| Compound | Symmetry | System | Theory | Result | observed |
|---|---|---|---|---|---|
| 1T-TiSe₂ | - | - | OFR2 | unit-cell parameter a 3.517 Å; cell parameter along the c axis 6.113 Å | a = 3.53, c = 6 Å (CdI2 type) |
| MoVO₅ | P4/n | - | DFT (LDA) | μ_spin(V) 0.32 μ_B | ordered moment = 0.41 μB (for V, 2 K, neutron powder diffraction) |
| GdAgGe | P-62m | - | PBE0 | unit-cell parameter a 7.208 Å; cell parameter along the c axis 4.254 Å | a = 7.154, c = 4.237 Å (single crystal, single-crystal X-ray diffraction) |
| CrP₄ | C2/c | - | DFT-r2SCAN | longitudinal sound velocity 7.17 km/s; shear sound velocity 4.37 km/s; characteristic Debye temperature Θ 549 K | - |
| GdRh | Pm-3m | - | DFT-PBEsol | formation energy -0.74 eV/atom | formation enthalpy = -144.8 kJ/mol, or -0.7504 eV/atom (powder, direct synthesis calorimetry) |
| rock-salt CsH | Fm-3m | - | BLYP | G_iso 6.31 GPa; isotropic Young's modulus 15.1 GPa; Poisson's ratio of a randomly oriented polycrystal 0.192; elastic stiffness constant C11 17.0 GPa; elastic stiffness constant C12 3.8 GPa; elastic stiffness constant C13 3.8 GPa | - |
| B2 ScCu | Pm-3m | on the r2SCAN structure | RPA | formation energy -0.27 eV/atom | - |
| CuRb₂Cl₄ | Cmce | - | r²SCAN+rVV10 | μ_spin(Cu) 0.59 μ_B | - |